Q: What does DFT (PBEsol) give for Na2SnMoO6 [#148] (remark: doubtful)?
A: The lattice constant c is 13.51 Å and the mean distance d_avg of the 6 nearest atoms from the Sn site is 2.052 Å.

Task: estimate the DFT (PBE) result for ZrSiO4 [P-4m2] (remark: doubtful).
Answer: lattice constant c 5.766 Å

Task: estimate the DFT (PBEsol) result for Pt6Au5Zn [P-6m2] (-1.6% biaxial strain in the (10-10) plane).
Answer: lattice constant c 27.57 Å, density ρ 19.91 g/cc, avg. NN distance rNN 2.701 Å, shortest Pt nearest-neighbour distance 2.584 Å, maximum distance from Pt to its first-shell neighbors 2.874 Å and ε⊥ (normal to the (10-10) plane) 1.625 %

Task: estimate the r²SCAN+D3(BJ) result for SnF4 [#139] (+1.6% biaxial strain in the (001) plane) (remark: doubtful).
Answer: lattice constant c 7.691 Å, shortest F nearest-neighbour distance 1.895 Å and ε⊥ (normal to the (001) plane) -0.137 %
When unstrained SnF4 (I4/mmm) is measured, c = 7.924 Å (powder, Guinier-de Wolff X-ray diffraction).

Q: What does DFT (PBEsol) give for Sn3SSeTe [I4mm] (+1% biaxial strain in the (100) plane)?
A: The lattice constant c is 18.33 Å, the density ρ is 5.946 g/cc, the avg. NN distance rNN is 2.838 Å, the shortest Se nearest-neighbour distance is 2.802 Å, the maximum distance from Se to its first-shell neighbors is 3.487 Å and the ε⊥ (normal to the (100) plane) is -0.749 %.

Q: What does DFT (PBEsol) give for Zr5CuSn3 [P63/mcm] (-3% uniaxial strain along [11-20])?
A: The lattice constant c is 5.841 Å, the density ρ is 8.018 g/cc, the avg. NN distance rNN is 2.784 Å, the shortest Sn nearest-neighbour distance is 2.852 Å, the maximum distance from Sn to its first-shell neighbors is 3.100 Å and the mean lateral strain ε_lat is 0.803 %.
When unstrained Zr5CuSn3 (P63/mcm) is measured, a = 8.6, c = 5.868 Å (X-ray diffraction).

Task: estimate the PBE+D3(BJ) result for AlB2N2P [#187] (at 1 GPa) (remark: doubtful).
Answer: lattice constant c 19.38 Å and ΔV/V -3.584 %

Task: estimate the rev-vdW-DF2 result for Sn2Ti2SSe7 [#156] (remark: doubtful).
Answer: lattice constant c 24.18 Å